1. Sr2In2S5 [Ima2]: r²SCAN hole effective mass (harmonic mean over directions) 0.506 m_e
2. HgSbSe2I [C2/m]: HSE06 average nearest-neighbor distance at the 6-coordinate Hg site 3.024 Å
3. MoPd7 [I4/mmm], -0.75% biaxial strain in the (100) plane: PET-MAD-S 1.6 (machine-learned potential) total energy per atom referenced to zero strain 1.130 meV atom⁻¹, mean biaxial stress (tension positive) -1.645 GPa
4. MnIrCoAl [P4/nmm], +2.4% uniaxial strain along [001]: PBEsol magnetization M 1.05 Bohr magnetons per atom
5. IrCoPb2 [P4/mmm]: r2SCAN+SOC magnetization M 0.49 Bohr magnetons per atom
6. ScPdCu3Ni [R3m], +0.5% biaxial strain in the (0001) plane: PBEsol calculated Eg 0.00 eV
7. InScZnO4 [R3m]: PBEsol mean atomic volume 12.6 A^3/atom
8. AlPb2TaO6 [Fm-3m]: HSE06 (remark: doubtful: it includes the strain energy of another functional's geometry) E_form -2.27 eV per atom
9. W2Nb2CN [P3m1]: PBEsol density of states within about 0.2 eV of the Fermi energy 0.466 states/eV per atom
10. NaAgTlAlS4 [I-4], on the lattice of CuAgTlAlS4: HSE06 mean NN distance 2.318 Å, average nearest-neighbor distance at the 4-coordinate Na site 2.542 Å
11. Ti4Co8Sn3Si [R-3m]: r²SCAN (remark: doubtful: the average over energy may be far from the value at the Fermi level itself, and can even change the other way) DOS spin polarization near EF 86.43 %
12. MgSn2Se3 [Immm]: r²SCAN (remark: doubtful: the gap is so narrow that the bands may be inverted) effective mass of electrons 0.20 m_e
13. YSc2InP [P4/mmm]: r²SCAN density of states within about 0.2 eV of the Fermi energy 0.441 states/eV per atom
14. Ta3CoNi2Si3 [P3m1]: r²SCAN mean atomic volume 15.1 A^3/atom
15. Ag2ZnSnS3Te [Cm]: PBEsol E_form -0.31 eV per atom
16. MnGeSe4 [C2/m], spins alternating (001) planes: rVV10 magnetization M 0.00 Bohr magnetons per atom
17. NBT [C2/m]: ωB97X calculated minimum vertical band gap 8.562 eV; vs measured: NaBiTi2O6 (alloy, R3c): band gap 3.26 eV (diffuse reflectance)
18. CBrAs [R3m]: HSE06+D3 calculated Eg 3.99 eV
19. Ta2NbW2Al4 [C2/m]: PET-OMAD-S (machine-learned potential) Hill shear modulus 70.81 GPa, E_VRH 185.9 GPa, isotropic Poisson ratio (VRH) 0.313, longitudinal wave speed cL in a polycrystal 4.938 km s⁻¹, transverse sound velocity vt of the polycrystalline aggregate 2.576 km s⁻¹, Debye characteristic temperature from elastic data 339.9 K
20. Ti5In4Ga [P4/mmm], +1.5% uniaxial strain along [110]: PET-OMat-S (machine-learned potential) mean atomic volume 18.6 A^3/atom
21. V2MoGe2 [P4/mbm]: r²SCAN elastic stiffness c33 260.3 GPa, elastic stiffness c44 115.9 GPa, isotropic Poisson ratio (VRH) 0.286, longitudinal wave speed cL in a polycrystal 6.348 km s⁻¹, transverse sound velocity vt of the polycrystalline aggregate 3.472 km s⁻¹, Debye characteristic temperature from elastic data 474.3 K
22. C4H14Br2CoN2O6 [P21/c]: PBEsol+DMFT max. long-lived d moment (PM state) 2.866 Bohr magnetons, maximum equal-time d-shell moment 2.889 Bohr magnetons
23. NiAs-type nickel sulphide, -0.75% biaxial strain in the (0001) plane: r²SCAN mean atomic volume 13.0 A^3/atom; vs measured: unstrained NiS (P63/mmc): volume 13.60 Å³/atom (diffraction)
24. TiTa5Ge3 [R3], +0.8% biaxial strain in the (0001) plane: HISS mean atomic volume 17.9 A^3/atom